Simulation summary

LDA run on Ti4MoN5 (space group P-6m2) finished: DOS within ~0.2 eV of E_F = 0.734 states/eV per atom
PET-MAD-S 1.6+D3(BJ) (machine-learned potential) run on ordered InTe0.5Se0.5 (space group R3m) finished: VRH shear modulus G = 14.37 GPa, polycrystalline Young's modulus (Hill) = 36.57 GPa, second-order elastic constant C11 = 61.85 GPa, second-order elastic constant C12 = 19.98 GPa, second-order elastic constant C13 = 12.55 GPa, second-order elastic constant C33 = 37.20 GPa
LAK run on AgInI2, ultrathin sheet, +1.6% uniaxial strain along a shortest lattice vector, other dimensions held finished: calculated bandgap energy = 2.5 eV
PBE run on Mg4SeTe3 (space group P3m1), +0.75% biaxial strain in the (0001) plane finished: volume per atom = 33 Å³/atom
HSE06@PBE run on GeBi4Te7 (space group P-3m1) finished: calculated minimum direct band gap = 0.675 eV [expt.: band gap = 0.17 eV (layered, alternating Bi2Te3 quintuple and GeBi2Te4 septuple layers, PbBi4Te7 type, single crystal, 23 K, ARPES)]
HSE06@PBE run on 1T-HfSe2 (space group P-3m1) finished: calculated minimum direct band gap = 2.282 eV [expt.: smallest direct gap = 2.02 eV (1T, reflectivity)]
optB88-vdW run on ScZn2Te3H (space group P-6m2) finished: volume per atom = 21 Å³/atom
PET-OMat-S (machine-learned potential) run on IrCo2Al (space group P4/mmm) finished: second-order elastic constant C44 = 170.7 GPa, Voigt-Reuss-Hill Poisson ratio ν_VRH = 0.275, isotropic aggregate V_P = 5.346 km/s, isotropic aggregate V_S = 2.980 km/s, Debye temperature from elastic constants = 428.9 K
PET-OMat-S (machine-learned potential) run on Hf5SiN8 (space group R-3m) (remark: without LO-TO splitting) finished: maximum zone-center phonon frequency (no LO-TO splitting) = 818 cm⁻¹
PET-OMat-S (machine-learned potential) run on BaSrMgWO6 (space group F-43m) finished: volume per atom = 13 Å³/atom
PBEsol run on ordered Sn0.5Ge0.5 (space group P6_3/mmc), at 4 GPa finished: DOS within ~0.2 eV of E_F = 0.505 states/eV per atom, ΔH relative to I-4m2 = 57.02 meV per atom
PBEsol run on TiNbGe2Si2 (space group F222), +2% uniaxial strain along [010] finished: DOS within ~0.2 eV of E_F = 0.293 states/eV per atom, energy difference ΔE with respect to the unstrained lattice = 5.238 meV per atom, stress along the uniaxial loading direction (positive for tension) = 5.425 GPa
PBE+D3(BJ) run on W3MoS4Se4 (space group P3m1), -2.4% uniaxial strain along [1-100] (remark: doubtful) finished: CBM effective mass = 0.54 m₀
PBEsol run on HfSnO4 (space group Pnc2) finished: heat of formation = -2.7 eV per atom
PBEsol run on Na2FBr (space group R-3m) finished: density = 3.198 g cm⁻³, avg. NN distance r_NN = 2.581 Å, cell length a = 3.746 Å, c lattice constant = 18.57 Å, avg. NN distance at the Br site (6 neighbors) = 2.853 Å
PBE+D3(BJ) run on SbTaP2I2 (space group P-6m2), on the lattice of SbTaAs2I2 finished: avg. NN distance r_NN = 2.780 Å, avg. NN distance at the P site (4 neighbors) = 2.461 Å